Simulation summary

Q: What does GGA-PBE give for orthorhombic SmLuO3 in Pnma, no. 62 (remark: 4f levels left out)?
A: The calculated least direct gap is 4.29 eV.

Q: What does HSE06+D3 give for orthorhombic cobalt(III) oxide hydroxide in Cmc2_1, no. 36?
A: The calculated least direct gap is 3.39 eV and the density is 4.96 g/cm³.
In the lab, CoO(OH) (NaHF2 type, R-3m) shows a density of 4.92 g/cm³ (X-ray density, X-ray powder diffraction).

Q: What does HSE give for trigonal Ra2SrBi2 in P-3m1, no. 164?
A: The calculated least direct gap is 0.35 eV.

Task: estimate the HSE result for Pb3CdO4Br2 in I-4m2.
Answer: calculated least direct gap 1.53 eV

Task: estimate the HSE result for RaAg2S2 in I41/amd.
Answer: calculated least direct gap 3.17 eV

Task: estimate the HSE result for orthorhombic ordered YI0.5Cl2.5 in Amm2, no. 38.
Answer: calculated least direct gap 3.62 eV

Q: What does HSE give for CsNpO4 in P4/mmm?
A: The calculated least direct gap is 2.57 eV.

Task: estimate the r²SCAN result for orthorhombic CaYRh2O6 in Amm2, no. 38.
Answer: calculated least direct gap 0.45 eV

Task: estimate the r2SCANh result for trigonal HfTi2O6 in P312, no. 149.
Answer: calculated least direct gap 3.27 eV, density 6.35 g/cm³ and energy above competing phases 172 meV/atom

Q: What does HSEsol give for CuCdBS3 in C2221?
A: The calculated least direct gap is 2.83 eV, the density is 4.62 g/cm³ and the energy above competing phases is 69 meV/atom.

Q: What does HSE give for CaPt(BO3)2 in R-3?
A: The calculated least direct gap is 4.29 eV.

Task: estimate the HSE result for monoclinic Tl2Hg3Se4 in C2/c, no. 15.
Answer: calculated least direct gap 2.11 eV
In the lab, it shows an optical gap of 1.57 eV (at an unstated temperature).

Q: What does GGA-PBE give for rhombohedral Cs4HgAs2 in R-3m, no. 166?
A: The calculated least direct gap is 0.85 eV.

Q: What does HSE give for monoclinic Cs2ScAlS4 in C2, no. 5?
A: The calculated least direct gap is 4.07 eV.

Q: What does HSE give for Rb3Ag3As2 in R-3m?
A: The calculated least direct gap is 2.00 eV.

Task: estimate the HSE result for tetragonal Na2YAuO3 in P4/mmm, no. 123.
Answer: calculated least direct gap 2.98 eV

Task: estimate the HSE result for trigonal Cs3As2Cl9 in P-3m1, no. 164.
Answer: calculated least direct gap 3.21 eV

Q: What does r2SCANh give for BeCrF4 in C2/c?
A: The calculated least direct gap is 4.54 eV and the density is 2.79 g/cm³.

Q: What does HSE give for orthorhombic boron nitride in Imm2, no. 44?
A: The calculated least direct gap is 2.87 eV.
In the lab, BN (hexagonal (layered), P63/mmc) shows a smallest direct gap of 6.42 eV (film, 300 K, photocurrent excitation spectroscopy).

Task: estimate the HSE result for monoclinic ordered Zr0.5Ti0.5S3 in Pm, no. 6.
Answer: calculated least direct gap 1.50 eV

Task: estimate the HSE result for monoclinic barium difluoride in P2_1/m, no. 11.
Answer: calculated least direct gap 8.16 eV, density 5.02 g/cm³ and energy above competing phases 47 meV/atom
In experiments on BaF2 (cubic, Fm-3m), the density is 4.83 g/cm³ (298 K). In experiments on BaF2 (fluorite, Fm-3m), the smallest direct gap is 11.0 eV (single crystal, Γ15-Γ1 interband transition, above exciton peak, reflection spectra).

Q: What does r2SCAN0 give for alpha-aluminum(III) oxide?
A: The calculated least direct gap is 9.74 eV, the density is 4.07 g/cm³ and the energy above competing phases is -370 meV/atom.
In the lab, Al2O3 (R-3c) shows a band gap of 8.8 eV (α (sapphire)) and a density of 3.97 g/cm³ (α (corundum), 298 K).

Q: What does r2SCAN+U give for trigonal BaNiTeO6 in P312, no. 149?
A: The calculated least direct gap is 1.89 eV.

Task: estimate the r2SCAN+U result for tetragonal Na2CoF6 in P4_2/mnm, no. 136.
Answer: calculated least direct gap 2.35 eV

Q: What does HSE give for BaPb3Cl4F4 in P4mm?
A: The calculated least direct gap is 4.89 eV, the density is 6.32 g/cm³ and the energy above competing phases is 9 meV/atom.

Q: What does HSE give for triclinic VReO6 in P1, no. 1?
A: The calculated least direct gap is 2.16 eV.

Task: estimate the HSE result for montroseite vanadium(III) oxide hydroxide.
Answer: calculated least direct gap 2.42 eV

Task: estimate the HSE result for orthorhombic Cs4Au3NH2 in Amm2, no. 38.
Answer: calculated least direct gap 1.94 eV

Task: estimate the HSE result for tetragonal RbLaTe4 in P4/nbm, no. 125.
Answer: calculated least direct gap 1.81 eV

Q: What does LAK give for trigonal CsRb2Na3P2 in P3m1, no. 156?
A: The calculated least direct gap is 0.41 eV.

Task: estimate the HSE result for trigonal AlSiTe3 in P-31m, no. 162.
Answer: calculated least direct gap 1.74 eV

Q: What does r²SCAN give for monoclinic Cs3CuF5 in C2/c, no. 15?
A: The calculated least direct gap is 2.01 eV.